* vysotskite (palladium(II) sulfide) (space group P42/m): PBE0 atomic volume 17.2 Å^3/atom [experiment: volume 17.08 Å³/atom (diffraction)]
* Na2CdGe2Se6 (space group Cc): revTPSS a-axis lattice constant 7.712 Å, b 13.317 Å, cell length c 12.199 Å, lattice angle β 98.97 °
* CdCl2-type cobalt dichloride (space group R-3m): revPBE (remark: it relaxed far from the starting structure; of the electrons alone, at long wavelengths) refractive index n 1.94, optical birefringence 0.726 [experiment: refractive index 1.51 (at 630 nm)]
* wittichenite (BiCu3S3): PBEsol (remark: it relaxed far from the starting structure) heat of formation -0.23 eV per atom [experiment: formation enthalpy -209.9 kJ/mol (powder, 298 K, EMF with solid electrolyte)]